## CdMn4O5 (space group I-4)
PBE+U results
mean atomic volume: 14.5 Å³ per atom

## orthorhombic V<sub>3</sub>BN (space group Cmcm, no. 63)
r2SCAN results
mass per unit volume: 5.99 g/cm^3
cohesive energy E<sub>c</sub>: 5.91 eV atom⁻¹
N(E<sub>F</sub>): 0.614 per eV per atom

## LiPt4Zn3 (space group Pmmm)
r2SCAN results
net magnetic moment μ: 0.00 Bohr magnetons per atom

## triclinic Mn<sub>2</sub>FeO<sub>2</sub>(AsO<sub>4</sub>) (space group P-1, no. 2)
r2SCAN+U results
heat of formation: -1.76 eV atom⁻¹

## NiAsP (space group P2/m)
r2SCAN results
heat of formation: -0.32 eV atom⁻¹

## NaLuTe2 (space group P63/mmc)
r2SCAN+rVV10 results
heat of formation: -1.45 eV atom⁻¹

## orthorhombic CrMoO<sub>4</sub> (space group Cmmm, no. 65), start: HSE06
spin-polarised G0W0@HSE06 results
height of the lowest empty d state above the conduction band bottom from one-shot GW on top of HSE06: 0.00 eV

## Pt2SnSi (space group P212121)
the RPA on formation and cohesion (on PBEsol's orbitals) results
remark: from white Sn
RPA-calculated E<sub>form</sub>: -0.59 eV atom⁻¹

## NaCuSnSe2 (space group P4/nmm)
HSE06 results
heat of formation: -0.60 eV atom⁻¹

## tetragonal Zr<sub>2</sub>TcH<sub>6</sub> (space group I4/mmm, no. 139)
r2SCAN results
net magnetic moment μ: 0.00 Bohr magnetons per atom

## chalcopyrite MgSiAs<sub>2</sub> (space group I-42d, no. 122)
r2SCAN results
mass per unit volume: 3.59 g/cm^3
energy above the convex hull of competing phases: -21 meV atom⁻¹
cohesive energy E<sub>c</sub>: 3.45 eV atom⁻¹

## (001)-oriented tetragonal PdTl<sub>5</sub>Pb<sub>2</sub> surface (space group I4/m, no. 87)
RPBE results
remark: relaxed again to a volume 12% larger than its try's
RPBE-calculated hydrogen adsorption energy ΔE_H*: 0.46 eV

## cubic KAgNiF<sub>6</sub> (space group F-43m, no. 216)
r2SCAN+U results
maximum atomic magnetic moment μ<sub>max</sub>: 1.47 Bohr magnetons
saturation magnetization: 0.00 T

## rhombohedral LaNiO<sub>3</sub>
r2SCAN+U results
heat of formation: -2.48 eV atom⁻¹

## tetragonal Rb<sub>2</sub>K<sub>4</sub>Te<sub>3</sub> (space group I4/mmm, no. 139)
r2SCAN results
mass per unit volume: 2.75 g/cm^3
energy above the convex hull of competing phases: 12 meV atom⁻¹
cohesive energy E<sub>c</sub>: 2.52 eV atom⁻¹

## cubic TaNiAl (space group F-43m, no. 216)
HSE06 results
calculated E<sub>gap</sub>: 0.21 eV

## tetragonal CaPbTi<sub>2</sub>O<sub>6</sub> (space group P4mm, no. 99)
r2SCAN results
mean atomic volume: 12.3 Å³ per atom

## Zn3In2S6 (space group P3m1)
r2SCAN+rVV10 results
heat of formation: -0.81 eV atom⁻¹

## rhombohedral Na<sub>6</sub>Pb<sub>3</sub>P<sub>4</sub>S<sub>16</sub> (space group R3m, no. 160)
r2SCAN results
mean atomic volume: 23.4 Å³ per atom
experiment: volume = 23.25 Å³/atom (293 K, diffraction)

## cubic Ti<sub>2</sub>O<sub>3</sub>Cl<sub>2</sub> (space group I2<sub>1</sub>3, no. 199)
r2SCAN results
net magnetic moment μ: 0.00 Bohr magnetons per atom

## hexagonal LuHf<sub>3</sub>Ti<sub>2</sub> (space group P-62m, no. 189)
r2SCAN results
mass per unit volume: 10.39 g/cm^3
cohesive energy E<sub>c</sub>: 5.40 eV atom⁻¹
N(E<sub>F</sub>): 0.87 per eV per atom

## tetragonal Sr<sub>2</sub>RhTaO<sub>6</sub> (space group I4/m, no. 87)
r2SCAN results
mass per unit volume: 7.36 g/cm^3
energy above the convex hull of competing phases: -32 meV atom⁻¹
cohesive energy E<sub>c</sub>: 6.15 eV atom⁻¹

## hexagonal KCaBe<sub>3</sub>F<sub>9</sub> (space group P-6c2, no. 188)
r2SCAN0 results
calculated E<sub>gap</sub>: 10.78 eV

## hexagonal K<sub>2</sub>NaZn<sub>3</sub>P<sub>3</sub> (space group P-6m2, no. 187)
HSE06 results
calculated minimum direct energy gap: 1.56 eV
mass per unit volume: 3.07 g/cm^3
energy above the convex hull of competing phases: 13 meV atom⁻¹

## tetragonal CsMnCl<sub>4</sub> (space group P4/mbm, no. 127), transition: Néel
r2SCAN linear response results
Curie-Weiss temperature from linear response: 496 K
magnon bandwidth from linear-response theory: 137 meV

## cubic NaIn<sub>2</sub>AlF<sub>6</sub> (space group Fm-3m, no. 225)
r2SCAN results
heat of formation: -2.87 eV atom⁻¹

## AgCdGaSe3 (space group C2221)
r2SCAN results
heat of formation: -0.61 eV atom⁻¹

## rhombohedral Sb<sub>8</sub>Te<sub>3</sub> (space group R-3m, no. 166)
PBE results
net magnetic moment μ: 0.00 Bohr magnetons per atom

## cubic NaTl<sub>2</sub>GaF<sub>6</sub> (space group Fm-3m, no. 225)
HSE06 results
calculated minimum direct energy gap: 5.59 eV

## rhombohedral CsNdTe<sub>2</sub> (space group R-3m, no. 166)
PBE results
remark: 4f moments left out
net magnetic moment μ: 0.00 Bohr magnetons per atom

## hexagonal Li<sub>6</sub>BN<sub>3</sub> (space group P6<sub>3</sub>/m, no. 176)
a learned potential, on a structure that the potential relaxed and DFT didn't results
MLIP-relaxed volume (no DFT relaxation): 8.86 Å³ per atom
ΔE<sub>f</sub> with both energy and relaxation from an ML potential instead of DFT: -0.674 eV atom⁻¹
ML-potential decomposition energy (negative if stable, structure relaxed by the potential and not by DFT): 65 meV atom⁻¹

## orthorhombic Co<sub>2</sub>P
PBE results
calculated E<sub>gap</sub>: 0.00 eV